Simulation summary

B2 MgAg (Pm-3m) / rev-vdW-DF2 / mean atomic volume 18.1 Å³ per atom; vs experimental value: volume = 16.85 Å³/atom (diffraction)